{"compound": "HfTi2SiO8", "space_group": "P2/m", "system": "neutral Si-on-Ti antisite, 48-atom cell", "method": "HSE06", "theoretical widest gap near the Fermi level [eV]": 3.349, "theoretical gap between filled and empty levels [eV]": 3.349}
{"compound": "Zn2WO4", "space_group": "C2/c", "method": "HSE06", "theoretical widest gap near the Fermi level [eV]": 2.074, "theoretical gap between filled and empty levels [eV]": 2.074}
{"compound": "monoclinic Cd2HgZn3S6", "space_group": "#6", "system": "Cl atom occupying a S lattice site (site 4 of 6), 16.7% Cl doping", "method": "HSE06", "theoretical widest gap near the Fermi level [eV]": 1.290, "theoretical gap between filled and empty levels [eV]": 0.000}
{"compound": "trigonal TiSn4S10", "space_group": "#164", "system": "Al atom occupying a Sn lattice site (site 2 of 2), site fraction 1/16", "method": "rVV10", "remark": "doubtful: the cells may differ in a second way, such as a distortion that only some of them made, so their differences needn't come from the stated change", "theoretical widest gap near the Fermi level [eV]": 0.315, "theoretical gap between filled and empty levels [eV]": 0.000}
{"compound": "chalcopyrite AgGaSe2", "space_group": "I-42d", "system": "Mo substituting for Ga, 1 in 10", "method": "PBEsol", "remark": "doubtful: the moment doesn't fit the electron count, so bands are partly filled on this k-mesh", "theoretical widest gap near the Fermi level [eV]": 0.438, "theoretical gap between filled and empty levels [eV]": 0.000, "measured": "undoped AgGaSe2 (I-42d): band gap 1.83 eV"}
{"compound": "Al3AsSb2", "space_group": "P63mc", "system": "neutral Al vacancy (next to 3 As and 1 Sb), 48-atom cell", "method": "DD-RSH-CAM", "remark": "doubtful: the run may have ended in a false, metastable or unconverged electronic or spin state", "theoretical widest gap near the Fermi level [eV]": 0.555, "theoretical gap between filled and empty levels [eV]": 0.000, "net spin moment of the cell [μB]": 0.500, "largest spin moment on one atom [μB]": 0.033}
{"compound": "LuScZrO5", "space_group": "Cmc21", "method": "HSE06", "theoretical widest gap near the Fermi level [eV]": 6.189, "theoretical gap between filled and empty levels [eV]": 6.189}
{"compound": "GaS", "space_group": "R-3m", "system": "V substituting for Ga, 1 in 14", "method": "HSE06+D3(BJ)", "theoretical widest gap near the Fermi level [eV]": 1.838, "theoretical gap between filled and empty levels [eV]": 1.838, "net spin moment of the cell [μB]": 2, "largest spin moment on one atom [μB]": 1.862, "measured": "GaS (3-layer polytype, R-3m): band gap 2.55 eV (film, room-temperature photoluminescence)"}
{"compound": "cubic LiInRh4O8", "space_group": "#216", "system": "neutral O vacancy (next to 1 In and 3 Rh), 28-site supercell", "method": "HSE06", "theoretical widest gap near the Fermi level [eV]": 2.107, "theoretical gap between filled and empty levels [eV]": 2.107}
{"compound": "ScAlN2", "space_group": "R3m", "system": "neutral Sc vacancy (site 1 of 2), 32-atom cell", "method": "AM05", "remark": "doubtful: the moment doesn't fit the electron count, so bands are partly filled on this k-mesh", "theoretical widest gap near the Fermi level [eV]": 1.910, "theoretical gap between filled and empty levels [eV]": 0.000}
{"compound": "Ga4Al4AsSb7", "space_group": "Cm", "system": "Cd substituting for Ga (site 2 of 4), 8.33% Cd", "method": "HSE06", "theoretical widest gap near the Fermi level [eV]": 0.856, "theoretical gap between filled and empty levels [eV]": 0.000}
{"compound": "monoclinic Cu2TeSe3", "space_group": "#9", "system": "S atom occupying a Se lattice site (site 2 of 3), site fraction 1/18", "method": "r2SCAN", "theoretical widest gap near the Fermi level [eV]": 0.517, "theoretical gap between filled and empty levels [eV]": 0.517}